First-principles data

SCAN predicts that Hf2InCuO6 (P4/mmm) has a volume of 12.9 Å³/atom. PBEsol gives PbSb2O6-type strontium metaantimonate (P-31m) (-1% strain applied along the [0001] axis) a hole mass (harmonic mean over directions) of 3.485 m_e, an energy relative to the unstrained cell of 0.490 meV/atom and a uniaxial stress, positive in tension of -0.845 GPa. PBE predicts that Al6PAs5 (Pm) (-4.5% biaxial strain in the (001) plane, other dimensions held) has a hole mass (harmonic mean over directions) of 0.284 m_e. rev-vdW-DF2 predicts that CdI2-type iron(II) iodide (+2% equibiaxial strain in (0001)) has a net moment of 0.00 μB/atom. PBE predicts that AlGaInP3 (P3m1) has a mean electron mass of 0.13 m_e. PBEsol+D3 gives SiPCl (P1) a computed band gap of 0.74 eV. vdW-DF predicts that Co5Ir (Amm2) (under 1.5 GPa) has a density of states within about 0.2 eV of the Fermi level of 1.101 states/eV per atom, a spin polarisation near the Fermi level of -25.24 % and a largest spin moment on one atom of 1.720 μB. PET-OMAD-S (machine-learned potential) gives 3C-silicon carbide an energy relative to the R3m structure of -1.64 meV/atom. r2SCAN predicts that 2H-aluminum phosphide has a transverse speed of sound in a polycrystal of 4.623 km/s and an elastic Debye temperature of 558.5 K. Experiment gives AlP (F-43m) a Debye temperature of 687 K (300 K). PBE+U gives La3CoO6 (Cmc21) a largest spin moment on one atom of 2.960 μB. MACE-MPA-0 (machine-learned potential) predicts that tetragonal barium titanate (P4mm) has a volume of 13.4 Å³/atom. In experiments on it, the volume is 12.86 Å³/atom (diffraction). r2SCAN gives WGeSi (C2/m) (+1.2% equibiaxial strain in (010)) a lattice constant a of 12.81 Å, a lattice constant b of 3.251 Å, a lattice constant c of 8.736 Å, a density of 10.86 g/cm³, a mean distance to the nearest neighbour of 2.627 Å and a shortest distance from Ge to its first shell of neighbours of 2.640 Å. r2SCAN+D3(BJ) predicts that Si3Sb4 (P31c) (remark: doubtful: it includes the strain energy of another functional's geometry) has an energy of formation of 0.36 eV/atom. PBE gives ordered Sn0.125Ge0.125Si0.75 (P-42m) (remark: without LO-TO splitting) a top optical phonon of 457 cm-1. r2SCAN predicts that YSc2AlN4 (P2/m) has a mean electron mass of 0.26 m_e. PBE predicts that InGa3Sb4 (P-43m) (-2.25% biaxial strain in the (111) plane) has an energy relative to the unstrained cell of 10.67 meV/atom and a mean in-plane stress, positive in tension of -2.369 GPa. HSE03 gives NaGe3P3 (Pmc2_1) (biaxially strained by -3% in the (001) plane, cell otherwise fixed) a computed smallest direct gap of 2.095 eV. PET-OMat-S (machine-learned potential) gives Zr5CN4 (I4/m) a shear modulus (Hill average) of 141.6 GPa, a Young's modulus (Hill average) of 353.4 GPa, an elastic constant C11 of 451.1 GPa, an elastic constant C12 of 134.8 GPa, an elastic constant C13 of 111.9 GPa and an elastic constant C33 of 483.4 GPa. HSE06 gives MoVN2 (P4/mmm) (in the unit cell of HfMoN2) (remark: doubtful) a largest spin moment on one atom of 1.797 μB. MEAM (force field) predicts that NiCo2Mn3 (P4/mmm) (-1.6% equibiaxial strain in (001)) has a volume of 11.4 Å³/atom. PBEsol gives T′-La2PdO4 (I4/mmm) a density of 7.369 g/cm³, a mean distance to the nearest neighbour of 2.105 Å, a lattice constant a of 3.940 Å, a lattice constant c of 13.01 Å and a mean distance from the Pd site to its 4 nearest neighbours of 1.970 Å. As measured, La2PdO4 (I4/mmm) has a density of 7.177 g/cm³ (powder, X-ray) and a = 4.055, c = 12.62 Å (powder). r2SCAN gives CaAl2ZrO6 (R32) (remark: doubtful: it includes the strain energy of another functional's geometry) an energy of formation of -3.40 eV/atom. PBEsol gives ordered Cd3As1.5Sb0.5 (R-3m) a lattice constant a of 9.245 Å, a lattice constant c of 10.65 Å, a density of 6.455 g/cm³ and a mean distance to the nearest neighbour of 2.743 Å. PBE gives Be3HgCdSe5 (Imm2) (-2.4% strain applied along the [100] axis) a hole mass (harmonic mean over directions) of 0.298 m_e, an energy relative to the unstrained cell of 3.310 meV/atom and a uniaxial stress, positive in tension of -2.056 GPa.